First-principles data

We ran DFT (r2SCAN) on Ga on the As site (3-fold site) in orthorhombic Cd2GeAs4 (Pnma, No. 62) (site fraction 1/16) and found that its lattice constant a is 7.247 Å, its lattice parameter b is 7.557 Å, its c-axis lattice parameter is 12.85 Å, its average distance from the dopant site to its 3 nearest neighbors is 2.372 Å and its lattice volume change on a per-atom basis is 1.330 %. When Zr on the W site in tetragonal CoRhW2 (I4/mmm, No. 139) (site fraction 1/16) is calculated with DFT (r2SCAN), the lattice constant a is 3.817 Å, the c-axis lattice parameter is 7.656 Å, the average distance from the dopant site to its 12 nearest neighbors is 2.761 Å and the lattice volume change on a per-atom basis is 1.126 %. We ran DFT (r2SCAN) on In2GaAlP4 (Pm) and found that its lattice constant a is 6.978 Å, its lattice parameter b is 4.012 Å and its c-axis lattice parameter is 13.30 Å. When orthorhombic silver(I) tricyanomethanide (Ima2, No. 46) is calculated with r²SCAN+D3(BJ), the lattice constant a is 7.853 Å, the lattice parameter b is 9.578 Å, the c-axis lattice parameter is 6.375 Å, the crystal density is 2.742 g/cc, the average nearest-neighbor distance is 1.310 Å and the average interlayer distance d is 4.789 Å. As measured, it has a = 8.064, b = 9.777, c = 6.279 Å (single crystal, 100 K, single-crystal X-ray diffraction, on the paper's own axes).